{"compound": "EuPtGe3", "space_group": "I4mm, tetragonal", "method": "PBE", "maximum on-site magnetic moment [Bohr magnetons]": 6.77, "magnetization [T]": 0.00, "absolute spin polarisation at the Fermi level [%]": 0.0, "magnetic energy difference ΔE = E_other − EFM (lowest-energy other order) [meV per magnetic atom]": -8, "observed": "saturation moment per atom = 1.3 μB (BaNiSn3-type tetragonal, single crystal, in a saturating field, 1.85 K, magnetisation)"}
{"compound": "TaMnCo2", "space_group": "Fm-3m, cubic", "method": "r2SCAN", "maximum on-site magnetic moment [Bohr magnetons]": 3.56, "magnetization [T]": 1.33, "absolute spin polarisation at the Fermi level [%]": 81, "magnetic energy difference ΔE = E_other − EFM (lowest-energy other order) [meV per magnetic atom]": 115}
{"compound": "K2RuF6", "space_group": "C2/m, monoclinic", "method": "r2SCAN+rVV10", "maximum on-site magnetic moment [Bohr magnetons]": 1.15, "magnetization [T]": 0.00, "magnetic energy difference ΔE = E_other − EFM (lowest-energy other order) [meV per magnetic atom]": -1}
{"compound": "V4Ni5Sb5", "space_group": "I-4, tetragonal", "method": "r2SCAN+rVV10", "remark": "the magnetic order is undecided", "maximum on-site magnetic moment [Bohr magnetons]": 1.60, "magnetization [T]": 0.00, "absolute spin polarisation at the Fermi level [%]": 0.0, "magnetic energy difference ΔE = E_other − EFM (lowest-energy other order) [meV per magnetic atom]": -3}
{"compound": "La3Re2O10", "space_group": "C2/m, monoclinic", "method": "r2SCAN", "maximum on-site magnetic moment [Bohr magnetons]": 0.16, "magnetization [T]": 0.00, "magnetic energy difference ΔE = E_other − EFM (lowest-energy other order) [meV per magnetic atom]": -1}
{"compound": "Fe4CuAl8", "space_group": "I4/mmm, tetragonal", "method": "r2SCAN", "maximum on-site magnetic moment [Bohr magnetons]": 1.02, "magnetization [T]": 0.00, "absolute spin polarisation at the Fermi level [%]": 0.0, "magnetic energy difference ΔE = E_other − EFM (lowest-energy other order) [meV per magnetic atom]": -21}
{"compound": "PuF4", "space_group": "Fmm2", "method": "r2SCAN", "maximum on-site magnetic moment [Bohr magnetons]": 3.57, "magnetization [T]": 0.69, "magnetic energy difference ΔE = E_other − EFM (lowest-energy other order) [meV per magnetic atom]": 3}
{"compound": "Ni7Zn", "space_group": "Fm-3m, cubic", "method": "r2SCAN", "maximum on-site magnetic moment [Bohr magnetons]": 0.81, "magnetization [T]": 0.58, "absolute spin polarisation at the Fermi level [%]": 65, "magnetic energy difference ΔE = E_other − EFM (lowest-energy other order) [meV per magnetic atom]": 46}
{"compound": "FeRuIr", "space_group": "Amm2, orthorhombic", "method": "r2SCAN", "maximum on-site magnetic moment [Bohr magnetons]": 2.98, "magnetic energy difference ΔE = E_other − EFM (lowest-energy other order) [meV per magnetic atom]": -127}
{"compound": "Mg2CrRuO6", "space_group": "P-31c", "method": "r2SCAN+rVV10", "maximum on-site magnetic moment [Bohr magnetons]": 2.15, "magnetization [T]": 0.00, "magnetic energy difference ΔE = E_other − EFM (lowest-energy other order) [meV per magnetic atom]": -139}
{"compound": "Mn2OSe", "space_group": "P4/mmm, tetragonal", "method": "r2SCAN+rVV10", "maximum on-site magnetic moment [Bohr magnetons]": 3.82, "magnetization [T]": 0.00, "magnetic energy difference ΔE = E_other − EFM (lowest-energy other order) [meV per magnetic atom]": -293}
{"compound": "RbMn2CuAs2", "space_group": "P4/nmm, tetragonal", "method": "r2SCAN+rVV10", "maximum on-site magnetic moment [Bohr magnetons]": 3.98, "magnetization [T]": 0.00, "magnetic energy difference ΔE = E_other − EFM (lowest-energy other order) [meV per magnetic atom]": -380}
{"compound": "HfCoSn", "space_group": "P-62m, hexagonal", "method": "r2SCAN", "maximum on-site magnetic moment [Bohr magnetons]": 1.24, "magnetization [T]": 0.00, "absolute spin polarisation at the Fermi level [%]": 0.0, "magnetic energy difference ΔE = E_other − EFM (lowest-energy other order) [meV per magnetic atom]": -73}
{"compound": "LiNbO3-type LiReO3", "method": "r2SCAN", "maximum on-site magnetic moment [Bohr magnetons]": 0.65, "magnetization [T]": 0.00, "absolute spin polarisation at the Fermi level [%]": 0.0, "magnetic energy difference ΔE = E_other − EFM (lowest-energy other order) [meV per magnetic atom]": -38}
{"compound": "Mn5Ni4Be2Sb", "space_group": "P4/mmm, tetragonal", "method": "r2SCAN+rVV10", "remark": "the magnetic order is undecided", "maximum on-site magnetic moment [Bohr magnetons]": 3.81, "magnetization [T]": 0.00, "absolute spin polarisation at the Fermi level [%]": 0.0, "magnetic energy difference ΔE = E_other − EFM (lowest-energy other order) [meV per magnetic atom]": -65}
{"compound": "KCuMnF6", "space_group": "P2/m, monoclinic", "method": "r2SCAN", "remark": "the magnetic order is undecided", "maximum on-site magnetic moment [Bohr magnetons]": 3.26, "magnetization [T]": 0.37, "magnetic energy difference ΔE = E_other − EFM (lowest-energy other order) [meV per magnetic atom]": -77}
{"compound": "Ba2NiOsO6", "space_group": "P63mc", "method": "r2SCAN", "maximum on-site magnetic moment [Bohr magnetons]": 1.63, "magnetization [T]": 0.34, "absolute spin polarisation at the Fermi level [%]": 100, "magnetic energy difference ΔE = E_other − EFM (lowest-energy other order) [meV per magnetic atom]": 6.4, "observed": "Ba2NiOsO6 (P-3m1): ordered moment = 1.47 μB (for Ni, 5 K, neutron powder diffraction), saturation moment per atom = 0.071 μB (powder, 5 K, SQUID isothermal magnetization)"}
{"compound": "ScZrCuZn", "space_group": "F-43m, cubic", "method": "PBE", "maximum on-site magnetic moment [Bohr magnetons]": 0.28, "magnetization [T]": 0.15, "absolute spin polarisation at the Fermi level [%]": 17, "magnetic energy difference ΔE = E_other − EFM (lowest-energy other order) [meV per magnetic atom]": 15}
{"compound": "Mn4CSe2", "space_group": "I4122", "method": "r2SCAN", "maximum on-site magnetic moment [Bohr magnetons]": 3.62, "magnetization [T]": 0.00, "magnetic energy difference ΔE = E_other − EFM (lowest-energy other order) [meV per magnetic atom]": -249}
{"compound": "nickel monoxide", "space_group": "P63/mmc, hexagonal", "method": "r2SCAN", "maximum on-site magnetic moment [Bohr magnetons]": 1.55, "magnetization [T]": 0.00, "magnetic energy difference ΔE = E_other − EFM (lowest-energy other order) [meV per magnetic atom]": -134, "observed": "NiO (Fm-3m): ordered moment = 2 μB (for Ni, bulk)"}
{"compound": "Pd2MnGa", "space_group": "I4/mmm, tetragonal", "method": "r2SCAN", "maximum on-site magnetic moment [Bohr magnetons]": 4.05, "magnetization [T]": 0.88, "absolute spin polarisation at the Fermi level [%]": 20, "magnetic energy difference ΔE = E_other − EFM (lowest-energy other order) [meV per magnetic atom]": 25}
{"compound": "NaMn2CrO6", "space_group": "P63/mcm, hexagonal", "method": "r2SCAN+rVV10", "remark": "the magnetic order is undecided", "maximum on-site magnetic moment [Bohr magnetons]": 2.47, "magnetization [T]": 0.00, "magnetic energy difference ΔE = E_other − EFM (lowest-energy other order) [meV per magnetic atom]": -24}
{"compound": "CsNaFe2O4", "space_group": "Pma2", "method": "r2SCAN", "maximum on-site magnetic moment [Bohr magnetons]": 3.49, "magnetization [T]": 0.00, "magnetic energy difference ΔE = E_other − EFM (lowest-energy other order) [meV per magnetic atom]": -462}
{"compound": "Fe3CoB8", "space_group": "Pm, monoclinic", "method": "r2SCAN", "maximum on-site magnetic moment [Bohr magnetons]": 0.61, "magnetization [T]": 0.14, "absolute spin polarisation at the Fermi level [%]": 93, "magnetic energy difference ΔE = E_other − EFM (lowest-energy other order) [meV per magnetic atom]": 13}
{"compound": "Ti3NbAl2", "space_group": "P-3m1, trigonal", "method": "r2SCAN", "maximum on-site magnetic moment [Bohr magnetons]": 0.11, "magnetization [T]": 0.02, "absolute spin polarisation at the Fermi level [%]": 13, "magnetic energy difference ΔE = E_other − EFM (lowest-energy other order) [meV per magnetic atom]": 1}
{"compound": "EuMgPd2", "space_group": "Fm-3m, cubic", "method": "PBE", "maximum on-site magnetic moment [Bohr magnetons]": 6.58, "magnetization [T]": 0.00, "absolute spin polarisation at the Fermi level [%]": 0.0, "magnetic energy difference ΔE = E_other − EFM (lowest-energy other order) [meV per magnetic atom]": -4}
{"compound": "LiCuAsO4", "space_group": "Imma, orthorhombic", "method": "r2SCAN", "maximum on-site magnetic moment [Bohr magnetons]": 0.69, "magnetization [T]": 0.00, "magnetic energy difference ΔE = E_other − EFM (lowest-energy other order) [meV per magnetic atom]": -10}
{"compound": "UNi2Be3", "space_group": "P6/mmm, hexagonal", "method": "r2SCAN", "remark": "the magnetic order is undecided", "maximum on-site magnetic moment [Bohr magnetons]": 1.78, "magnetization [T]": 0.43, "absolute spin polarisation at the Fermi level [%]": 36, "magnetic energy difference ΔE = E_other − EFM (lowest-energy other order) [meV per magnetic atom]": 1}
{"compound": "AlV2O5", "space_group": "Fdd2, orthorhombic", "method": "r2SCAN+U", "maximum on-site magnetic moment [Bohr magnetons]": 1.14, "magnetization [T]": 0.00, "magnetic energy difference ΔE = E_other − EFM (lowest-energy other order) [meV per magnetic atom]": -1}
{"compound": "PbCu2Br6", "space_group": "P21, monoclinic", "method": "r2SCAN+rVV10", "maximum on-site magnetic moment [Bohr magnetons]": 0.48, "magnetization [T]": 0.00, "magnetic energy difference ΔE = E_other − EFM (lowest-energy other order) [meV per magnetic atom]": -9}
{"compound": "Ca2VBr2Cl4", "space_group": "C2/m, monoclinic", "method": "PBE", "maximum on-site magnetic moment [Bohr magnetons]": 2.45, "magnetization [T]": 0.12, "magnetic energy difference ΔE = E_other − EFM (lowest-energy other order) [meV per magnetic atom]": 0.0}
{"compound": "KCo2Te2", "space_group": "Cmmm, orthorhombic", "method": "r2SCAN+rVV10", "maximum on-site magnetic moment [Bohr magnetons]": 2.01, "magnetization [T]": 0.00, "magnetic energy difference ΔE = E_other − EFM (lowest-energy other order) [meV per magnetic atom]": -37}